Simulation summary

BaInBi (P63/mmc); WC (remark: doubtful); density of electronic states g(E) within roughly 0.2 eV on either side of the Fermi level 0.713 states/eV per atom
delta1-molybdenum mononitride; r2SCAN meta-GGA; mean atomic volume 10.1 Å3/atom; vs experiment: MoN (P63mc): volume = 10.01 Å³/atom (diffraction)
cadmium(II) sulfide (CdS) (P6$_{3}$mc, hexagonal), initial space group P63mc; r2SCAN meta-GGA; formation enthalpy -0.80 eV atom⁻¹; vs experiment: CdS (greenockite, P63mc): formation enthalpy = -161.9 kJ/mol (298.15 K)
NaInS$_{2}$ (R-3m, rhombohedral); DFT (PBEsol); lowest optical-branch frequency at the BZ center (negative for an imaginary mode) 123.1 1/cm
Mn4CdO8 (C2/m); DFT (PBE); formation enthalpy -1.59 eV atom⁻¹
Pr$_{5}$Mn$_{11}$Ni$_{6}$ (Cmmm, orthorhombic); DFT (PBE); a-axis length 13.43 Å; lattice parameter b 14.32 Å; lattice constant c 4.065 Å
AgHgAsTe3 (Cc); r2SCAN meta-GGA; electron effective mass m* 0.35 m0
Li8GeO6 (P63cm); r2SCAN meta-GGA; calculated min. direct gap 4.532 eV